[PBEsol] griceite (lithium fluoride), at 6 GPa: conduction-band effective mass = 0.95 mₑ
[revPBE+D3(BJ)] FO3Rb in #160: cell volume per atom = 21 Å^3/atom
[PBEsol] calcite-type cadmium carbonate: elastic modulus C33 = 101.7 GPa, elastic modulus C44 = 34.92 GPa, Poisson's ratio (Hill) = 0.347, longitudinal sound velocity vl (polycrystalline) = 5.485 km s⁻¹, transverse wave speed cT in a polycrystalline solid = 2.652 km s⁻¹, Debye characteristic temperature from elastic data = 393.2 K
[mBJ] wurtzite boron nitride, -1.6% biaxial strain in the (11-20) plane: conduction-band effective mass = 0.43 mₑ
[PET-OMAD-S (machine-learned potential)] pyrite-type rhodium diselenide in #205 (remark: without LO-TO splitting): highest-frequency Γ mode without LO–TO splitting = 220 cm⁻¹
[PET-OMAD-S (machine-learned potential)] Al3N2P in #44: formation energy = -1.0 eV per atom
[PBEsol] Hf2TiN3 in I4/mmm: cell parameter a = 3.124 Å, c = 13.26 Å, D_calc = 11.47 g/cm³, average nearest-neighbor distance = 2.167 Å
[PBEsol] SiSn in P3m1: elastic modulus C33 = 125.3 GPa, elastic modulus C44 = 33.48 GPa, Poisson's ratio (Hill) = 0.243, empirical Vickers hardness estimate = 5.759 GPa, longitudinal sound velocity vl (polycrystalline) = 4.980 km s⁻¹, transverse wave speed cT in a polycrystalline solid = 2.900 km s⁻¹
[PBEsol] zincblende zinc sulfide in #216, -3% biaxial strain in the (001) plane: D_calc = 4.334 g/cm³, average nearest-neighbor distance = 2.300 Å, minimum distance from S to its nearest neighbors = 2.300 Å, longest center-to-vertex distance in the S coordination polyhedron = 2.300 Å; vs experimental value: unstrained ZnS (cubic, F-43m): density = 4.087 g/cm³ (298 K)
[r²SCAN] SnV3 in #223, on the lattice of Nb3Sn: average DOS within approximately ±0.2 eV of the Fermi level = 1.407 states/eV per atom
[PET-OMat-S (machine-learned potential)] Pt in Fm-3m: cell volume per atom = 16 Å^3/atom; vs experimental value: volume = 15.09 Å³/atom (diffraction)
[r²SCAN] zinc-blende ZnSe in F-43m, +2% biaxial strain in the (001) plane, other dimensions held: theoretical minimum direct energy gap = 1.651 eV; vs experimental value: unstrained ZnSe (F-43m): band gap = 2.67 eV (300 K, direct)
[r²SCAN] MoNb in #11: Poisson's ratio (Hill) = 0.352, longitudinal sound velocity vl (polycrystalline) = 5.824 km s⁻¹, transverse wave speed cT in a polycrystalline solid = 2.783 km s⁻¹, Debye characteristic temperature from elastic data = 364.8 K; vs experimental value: Nb0.5Mo0.5 (alloy, bcc, Im-3m): Debye temperature = 380 K (calorimetric)
[PBEsol] α-titanium: softest optical mode frequency at q = 0 (negative if unstable) = 128.0 cm⁻¹, phonon contribution to the basal-plane electrical resistivity at room temperature = 52.78 μΩ-cm, 300 K lattice-scattering resistivity along c = 50.66 μΩ-cm, electron-phonon interaction constant lambda = 0.652, 300 K electron mean free path = 2.525 nm; vs experimental value: resistivity = 45.35 μΩ cm (single crystal, in the basal plane, 273 K), resistivity = 48 μΩ cm (single crystal, along c, 273 K), electron–phonon coupling constant = 0.38 (hcp)
[PET-OMAD-S (machine-learned potential)] defect chalcopyrite HgGa2Se4 in I-4: K0 = 35 GPa; vs experimental value: bulk modulus = 39 GPa (powder, high-pressure XRD to 13.2 GPa in methanol-ethanol)
[revPBE] B6MgY2 in #166: average DOS within approximately ±0.4 eV of the Fermi level = 0.309 states/eV per atom
[PET-MAD-S 1.6 (machine-learned potential)] AlTaCN in P3m1: K0 = 203 GPa
[r²SCAN] Ag2IrRh in #156 (remark: without LO-TO splitting): highest-frequency Γ mode without LO–TO splitting = 221 cm⁻¹
[PBEsol] NiAs-type PtSn in #194: cell parameter a = 4.125 Å, c = 5.441 Å, D_calc = 13.00 g/cm³, average nearest-neighbor distance = 2.731 Å, minimum distance from Pt to its nearest neighbors = 2.720 Å, longest center-to-vertex distance in the Pt coordination polyhedron = 2.743 Å; vs experimental value: a = 4.104, c = 5.436 Å (NiAs type, 298 K), density = 13.18 g/cm³ (niggliite, nickeline group)
[PET-OMAD-S (machine-learned potential)] Al3In in #221: formation energy = 0.1 eV per atom
[PBE] palladium ditelluride in #164, +2.4% biaxial strain in the (0001) plane: average DOS within approximately ±0.2 eV of the Fermi level = 0.506 states/eV per atom, average Fermi velocity = 6.079 10⁵ m/s, strain energy Es = 9.745 meV/atom, half-trace of the in-plane stress tensor (compression negative) = 2.444 GPa
[PBEsol] SSeZn2 in #115, -1% biaxial strain in the (001) plane: out-of-plane strain normal to (001) = 1.199 %
[r²SCAN] C2WZr in #187: softest optical mode frequency at q = 0 (negative if unstable) = 161.6 cm⁻¹, phonon contribution to the basal-plane electrical resistivity at room temperature = 33.73 μΩ-cm, 300 K lattice-scattering resistivity along c = 17.81 μΩ-cm, electron-phonon interaction constant lambda = 0.326, 300 K electron mean free path = 13.14 nm
[PBE] germanium disulfide-II (remark: doubtful): direction-averaged hole mass mh (harmonic mean) = 1.344 mₑ